Calculated properties

r2SCAN meta-GGA predicts that ordered MnIn0.5Al0.5 in #123 (remark: doubtful) has a bulk elastic modulus of 77 GPa.

PBEsol+DMFT gives V3Nb3Pt2 intermetallic in #25 a max. long-lived d moment (PM state) of 0.607 μ_B, a largest unscreened (instantaneous) d-shell local moment of 2.004 μ_B and a m*/m_band of 1.393.

DFT (PBEsol) gives CaMgPb in Pnma (remark: without LO-TO splitting) a highest Γ-point phonon frequency of 237 cm-1.

SevenNet-0 (machine-learned potential) gives TlGa3Al2P6 (thallium gallium aluminum phosphide) in #156 an enthalpy of formation of -0.37 eV/atom.

r2SCAN meta-GGA gives K2GeSeTe in #11 an enthalpy of formation of -0.88 eV/atom.

MACE-MPA-0 (machine-learned potential) gives Nb5Mn intermetallic in #123 a volume of 17.0 Å³/atom.

HSE06 hybrid DFT gives Zr2N2O in #12 a mean bond length at the Zr site for 6-fold coordination of 2.252 Å.

HSE06 hybrid DFT predicts that Ta3NbW2Mo2 in I4mm has an enthalpy of formation of -0.14 eV/atom.

r2SCAN+D4 predicts that KCuC2 (potassium copper carbide) in #12 has a volume of 21.9 Å³/atom. When KCuC2 (P42/mmc) is measured, the volume is 22.92 Å³/atom (diffraction).

r2SCAN meta-GGA predicts that Sn2HfGeN4 in #8 has a volume of 15.4 Å³/atom.

HSE06 hybrid DFT gives PbSn5Te6 (lead tin telluride) in #12 an enthalpy of formation of -0.30 eV/atom.

r2SCAN meta-GGA predicts that Al2CTe in I-42d has a hole effective mass (harmonic mean over directions) of 0.412 m_0, a Voigt–Reuss–Hill shear modulus of 59.89 GPa, an E_Hill of 148.8 GPa, an elastic tensor component C11 of 160.0 GPa and an elastic tensor component C12 of 54.33 GPa.

HSE06+BSE predicts that zinc-blende strontium oxide in #216 has a n at 589 nm including e–h interaction of 1.938. When SrO (Fm-3m) is measured, the refractive index is 1.87 (at 589.3 nm, 293 K).

DFT (PBEsol) predicts that Sr2YLuAg2Se6 in #8 has a hole effective mass (harmonic mean over directions) of 0.291 m_0, a Voigt–Reuss–Hill shear modulus of 27.19 GPa, an E_Hill of 70.24 GPa, a maximum zone-centre phonon frequency ω_max of the modelled cell of 200.4 cm-1, an energy relative to the composition-weighted average of SrYAgSe3 and SrLuAgSe3 in their C2/m forms of 0.035 meV/atom and an isotropic Poisson ratio (VRH) of 0.292.

PET-OMat-S (machine-learned potential) predicts that SrNiRuGe2 (strontium nickel ruthenium germanide) in #22 has a volume of 18.9 Å³/atom.

DFT (PBEsol) predicts that Ag5BiF8 (silver bismuth fluoride) in #12 has a lowest zone-center optical phonon frequency (negative if imaginary) of -31.52 cm-1, a direction-averaged optical dielectric constant of 3.851 and a directionally averaged long-wavelength refractive index of 1.962.